According to HSEsol, Ba7EuZr2Ti6O24 (R3m) (remark: the magnetic order is undecided) has a net spin moment of 0.17 μB/atom. At the DFT-r2SCAN level, praseodymium iridium germanide (PrIrGe) (P4/nmm, tetragonal) (face: (0 0 1)) shows a contribution of {001} to the surface area of the equilibrium crystal shape (ECS) of 47 %. According to r2SCAN+rVV10, the (001) facet of K2NiF4-type calcium orthogermanate has an E_vac − E_VBM of 4.73 eV. According to DFT-HSE06, Ag11Cu4Ta4SbTe20 (P-4) has a calculated bandgap of 0.00 eV. At the DFT-r2SCAN level, MnFeGe (P-3m1) shows a maximum magnetic moment on an individual atom of 3.74 Bohr magnetons, a saturation magnetization of 0.50 T, an absolute value of the spin polarization at EF of 23 % and an energy by which FM order is favored over the best competing order of -26 meV per magnetic atom. According to DFT-r2SCAN, a neutral O monovacancy in barium bismuth vanadium oxide (Ba₁₈BiV₁₁O₄₈) (Cm, monoclinic) (O-rich conditions) has a defect formation energy of 0.36 eV. At the r2SCAN+U level, lithium molybdenum oxide (Li₅Mo₃O₁₂) (P1̄, triclinic) shows a ρ_calc of 3.00 g/cc and a decomposition energy (negative if stable) of 94 meV/atom. At the optB86b-vdW level, W₂TeI₂ (Cmcm, orthorhombic) shows a ΔHf of -0.03 eV atom⁻¹. According to DFT-r2SCAN, the (331) surface of Ta4Ir2N (Fd-3m) has a surface energy σ of 2.71 J m⁻². As measured, MnO (Fm-3m) has a volume of 11.02 Å³/atom (diffraction). According to r2SCAN+U, manganese(II) oxide (I4̄m2, tetragonal) has a volume of 13.2 Å³ per atom. According to DFT-r2SCAN, cesium thorium tin phosphide (CsThSnP₃) (Cmcm, orthorhombic) has a volume of 32.6 Å³ per atom. According to DFT-r2SCAN, Na3Y4AgSe6S2 (R-3m) has a volume of 24.6 Å³ per atom.